Calculations on CaSnSiO5 (C2/c) with HSE06 yield a theoretical electronic band gap of 5.33 eV. Calculations on orthorhombic Sr₃AlAs₃ (Cmce, orthorhombic) with r2SCAN+rVV10 yield a theoretical electronic band gap of 1.27 eV. Calculations on orthorhombic Li₂HfSe₂S (Immm, orthorhombic) with an optimally tuned hybrid with spin-orbit coupling yield a theoretical electronic band gap of 1.80 eV. With r2SCAN, we obtain for orthorhombic Ta₅Ga₂Sn (Fmmm, orthorhombic) a theoretical electronic band gap of 0.00 eV. As measured, Ta5Ga2Sn (I4/mcm) has a band gap of 0 eV (a metal, no gap). Calculations on tetragonal Li₂PbGeS₄ (I4̄2m, tetragonal) with evGW0 yield a theoretical electronic band gap of 3.65 eV. Experiment gives it a band gap of 2.41 eV. With DD-RSH-CAM with spin-orbit coupling, we obtain for tetragonal Zn₂GeSe₄ (I4̄2m, tetragonal) a theoretical electronic band gap of 2.89 eV. Calculations on trirutile magnesium antimonate with r2SCAN+U+rVV10 yield a theoretical electronic band gap of 2.16 eV. As measured, it has an optical gap of 4.3 eV (powder, optical). With HSE06 with spin-orbit coupling, we obtain for orthorhombic RbNa₂Bi (Pmmn, orthorhombic) a theoretical electronic band gap of 0.05 eV.